tetragonal Ni4AgCuSn2 in P4/mmm, no. 123, biaxial ε_∥ = -1%, (100) plane
functional: DFT (PBE)
mean atomic volume: 14 Å^3/atom

hexagonal ordered W0.5Mo0.5SSe in P-6m2, no. 187
functional: PBE+D3(BJ)
mean atomic volume: 19 Å^3/atom

orthorhombic Mg5Zn2Se7 in Immm, no. 71
functional: DFT (PBEsol)
mean atomic volume: 20 Å^3/atom

tetragonal Fe2Ni in I4/mmm, no. 139, at 4.5 GPa
functional: r2SCAN meta-GGA
mean atomic volume: 11 Å^3/atom

YGa3InN5 in Imm2
functional: DFT (PBE)
mean atomic volume: 12 Å^3/atom

CoFe in Cmmm, +2.25% uniaxial strain along [001]
functional: DFT (PBEsol)
mean atomic volume: 11 Å^3/atom
expt.: unstrained CoFe (Pm-3m): volume = 11.66 Å³/atom (diffraction)

tetragonal SrScB4C4 in P4/m, no. 83
functional: DFT (PBEsol)
mean atomic volume: 10 Å^3/atom

cubic Ag6NBr3 in Fm-3m, no. 225
functional: DFT (PBEsol)
mean atomic volume: 21 Å^3/atom

Ca2ZnO2Cl2 in I4/mmm, at 10 GPa
functional: r2SCAN meta-GGA
mean atomic volume: 15 Å^3/atom

orthorhombic Ge2C in Imma, no. 74
functional: DFT (PBEsol)
mean atomic volume: 15 Å^3/atom

orthorhombic MgHg2BeO4 in Pmmm, no. 47, at 3 GPa
functional: DFT (PBE)
mean atomic volume: 12 Å^3/atom

trigonal Sn3S4Se2 in P-3m1, no. 164
functional: PBE+D3(BJ)
mean atomic volume: 24 Å^3/atom

trigonal ordered Hg0.25Zn0.75Se0.25Te0.75 in P3m1, no. 156, at 3 GPa
functional: Stillinger-Weber (force field)
mean atomic volume: 27 Å^3/atom

thortveitite-type Mg2As2O7, +0.8% axial strain in the [100] direction
functional: CHGNet 0.3.0 (machine-learned potential)
mean atomic volume: 12 Å^3/atom
expt.: unstrained Mg2As2O7 (C2/m): volume = 11.77 Å³/atom (diffraction)

Li2NbBiO6 in R3, +3.6% biaxial strain in the (0001) plane
functional: MACE-MPA-0 (machine-learned potential)
mean atomic volume: 13 Å^3/atom

trigonal WNb3S7Se in P3m1, no. 156, at 1.5 GPa
functional: GFN1-xTB (tight binding)
mean atomic volume: 16 Å^3/atom

Ti2SiGe3 in C2, +0.5% uniaxial strain along [001]
functional: PET-MAD-S 1.6 (machine-learned potential)
mean atomic volume: 15 Å^3/atom

rhombohedral SrTiNi2Bi2 in R3m, no. 160
functional: DFT (PBEsol)
mean atomic volume: 22 Å^3/atom

trigonal Ga2AsBi in P3m1, no. 156, -1% axial strain in the [1-100] direction
functional: SevenNet-0 (machine-learned potential)
mean atomic volume: 28 Å^3/atom

NiSi2 in Fm-3m
functional: r2SCAN meta-GGA
mean atomic volume: 13 Å^3/atom
expt.: volume = 13.17 Å³/atom (diffraction)

Pb2SnTiO6 in P4/mmm, at 2 GPa
functional: DFT (PBEsol)
mean atomic volume: 13 Å^3/atom

trigonal WNbS2Te2 in P3m1, no. 156, -3% axial strain in the [11-20] direction
functional: rVV10
mean atomic volume: 23 Å^3/atom

trigonal WReSSe3 in P3m1, no. 156
functional: PBE+D3(BJ)
mean atomic volume: 19 Å^3/atom

trigonal GeBiSb3Te7 in P3m1, no. 156
functional: rev-vdW-DF2
mean atomic volume: 32 Å^3/atom

MnCoF4 in Cmmm, +0.8% uniaxial strain along [100]
functional: DFT (PBEsol)
mean atomic volume: 12 Å^3/atom

orthorhombic SnHgSeTe in Pmm2, no. 25, -2% axial strain in the [001] direction
functional: SCAN
mean atomic volume: 28 Å^3/atom

rhombohedral LaNaO2 in R-3m, no. 166, at 10 GPa
functional: AM05
mean atomic volume: 18 Å^3/atom

CdIn2SnO6 in P-6m2
functional: r2SCAN meta-GGA
mean atomic volume: 14 Å^3/atom

hexagonal MgSnO2 in P-6m2, no. 187
functional: DFT (PBE)
mean atomic volume: 16 Å^3/atom

Hf2CN in R-3m
functional: PET-OMAD-S (machine-learned potential)
mean atomic volume: 12 Å^3/atom

trigonal Ga2AlP3 in P3m1, no. 156, -2% axial strain in the [0001] direction
functional: DFT-LDA
mean atomic volume: 20 Å^3/atom

Ca4PdO6 in R-3c, -2.4% biaxial strain in the (0001) plane
functional: DFT (PBE)
mean atomic volume: 13 Å^3/atom